Calculated properties

We ran r2SCAN on chalcopyrite AgAlS2 (uniaxially strained by -1% along [001]) (remark: without LO-TO splitting) and found that its top zone-centre optical mode is 443 1/cm. We ran r2SCAN on tetragonal BaCd2AgZn (I4mm) (remark: without LO-TO splitting) and found that its top zone-centre optical mode is 134 1/cm. We ran GFN1-xTB (tight binding) on cubic ZnCu7 (Fm-3m) (remark: without LO-TO splitting) and found that its top zone-centre optical mode is 138 1/cm. We ran PBEsol on rhombohedral Y2PTe (R-3m) (remark: without LO-TO splitting) and found that its top zone-centre optical mode is 302 1/cm. We ran HSE06 on trigonal BaSi2 (P-3m1) (+2.4% uniaxial strain along [0001]) (remark: without LO-TO splitting) and found that its top zone-centre optical mode is 413 1/cm. Experiment gives BaSi2 (orthorhombic, Pnma) a highest zone-centre phonon of 486 cm⁻¹ (film, Raman microscopy). We ran HSE06 on tetragonal NbCoGa2 (P4/mmm) (remark: without LO-TO splitting) and found that its top zone-centre optical mode is 246 1/cm. We ran r2SCAN on trigonal BaMoBiO6 (P312) (remark: without LO-TO splitting) and found that its top zone-centre optical mode is 702 1/cm. We ran HSE06 on Cu2In3 (P-3m1) (remark: without LO-TO splitting) and found that its top zone-centre optical mode is 166 1/cm. When rhombohedral Ca2Rh3Mg (R-3m) is calculated with HSE06 (remark: without LO-TO splitting), the top zone-centre optical mode is 342 1/cm. We ran r2SCAN on cubic ZnRh2Ga (Fm-3m) (remark: without LO-TO splitting) and found that its top zone-centre optical mode is 219 1/cm. When Hg4SSe2Te (P-4m2) (on the lattice of Cd4SSe2Te) is calculated with PET-MAD-S 1.6 (machine-learned potential) (remark: without LO-TO splitting), the top zone-centre optical mode is 228 1/cm. When monoclinic ScInW2N6 (Pm) ((100) plane strained biaxially by -3%) is calculated with r2SCAN (remark: without LO-TO splitting), the top zone-centre optical mode is 995 1/cm. We ran vdW-DF3-opt2 on tetragonal HfTi2Hg3 (P4/mmm) (remark: without LO-TO splitting) and found that its top zone-centre optical mode is 194 1/cm. When HfTiSi2C4 (P3m1) is calculated with r2SCAN+D3(BJ) (remark: without LO-TO splitting), the top zone-centre optical mode is 842 1/cm. We ran SevenNet-0 (machine-learned potential) on SrSnS3 (R-3c) (on the lattice of BaSnS3) (remark: without LO-TO splitting) and found that its top zone-centre optical mode is 298 1/cm. We ran LDA on tetragonal In2SbP (P-4m2) (remark: without LO-TO splitting) and found that its top zone-centre optical mode is 284 1/cm. We ran r2SCAN+D3(BJ) on Hf2PtS5Se (P3m1) (-1% uniaxial strain along [1-100]) (remark: without LO-TO splitting) and found that its top zone-centre optical mode is 339 1/cm. When PdAl2 (Fm-3m) (+6.75% shear strain between [110] and [001]) is calculated with r2SCAN (remark: without LO-TO splitting), the top zone-centre optical mode is 285 1/cm. We ran MACE-MPA-0+D3(BJ) (machine-learned potential) on orthorhombic K2Na2TiTe4 (C222) ((100) biaxial strain, ε∥ = +2%, ε⊥ = 0) (remark: without LO-TO splitting) and found that its top zone-centre optical mode is 287 1/cm. We ran PET-OMAD-S (machine-learned potential) on tetragonal Pt2Si ((100) biaxial strain, ε∥ = +2.4%, ε⊥ = 0) (remark: without LO-TO splitting) and found that its top zone-centre optical mode is 304 1/cm. We ran r2SCAN on cubic FePbF6 (Fm-3m) (remark: without LO-TO splitting) and found that its top zone-centre optical mode is 443 1/cm. We ran PET-MAD-S 1.6 (machine-learned potential) on Ag2CdGeSe2Te2 (C2) (+0.5% uniaxial strain along [010]) (remark: without LO-TO splitting) and found that its top zone-centre optical mode is 245 1/cm. We ran SevenNet-0 (machine-learned potential) on trigonal CsInMo2O8 (P-3m1) (in the unit cell of RbInMo2O8) (remark: without LO-TO splitting) and found that its top zone-centre optical mode is 927 1/cm. When monoclinic HfZrSi4C6 (Cm) is calculated with PBEsol (remark: without LO-TO splitting), the top zone-centre optical mode is 790 1/cm. When MgCdZn4Se2Te4 (C222) is calculated with r2SCAN (remark: without LO-TO splitting), the top zone-centre optical mode is 288 1/cm. When cubic K2NaCaF6 (Fm-3m) (under 6 GPa pressure) is calculated with vdW-DF2 (remark: without LO-TO splitting), the top zone-centre optical mode is 518 1/cm. We ran r2SCAN on orthorhombic Sr2Bi2O7 (Imma) (under uniaxial strain of -2.4% in the [001] direction, other dimensions fixed) (remark: without LO-TO splitting) and found that its top zone-centre optical mode is 695 1/cm. We ran r2SCAN on cubic MoSnO4 (P213) ((001) plane strained biaxially by -1.5%) (remark: without LO-TO splitting) and found that its top zone-centre optical mode is 932 1/cm. In the lab, MoSnO4 (P213) shows a highest zone-centre phonon of 911 cm⁻¹ (nanostructure, Raman). When trigonal BaTa2O6 (P-31m) is calculated with r2SCAN (remark: without LO-TO splitting), the top zone-centre optical mode is 774 1/cm. We ran PBEsol on rhombohedral Cd2YSbO6 (R3) (in the unit cell of Cd2YBiO6) (remark: without LO-TO splitting) and found that its top zone-centre optical mode is 637 1/cm. When RbKSb2S4 (C2) (+1.6% biaxial strain in the (001) plane, other dimensions held) is calculated with r2SCAN (remark: without LO-TO splitting), the top zone-centre optical mode is 338 1/cm. We ran r2SCAN on PbBiF5 (C2/c) (remark: without LO-TO splitting) and found that its top zone-centre optical mode is 489 1/cm.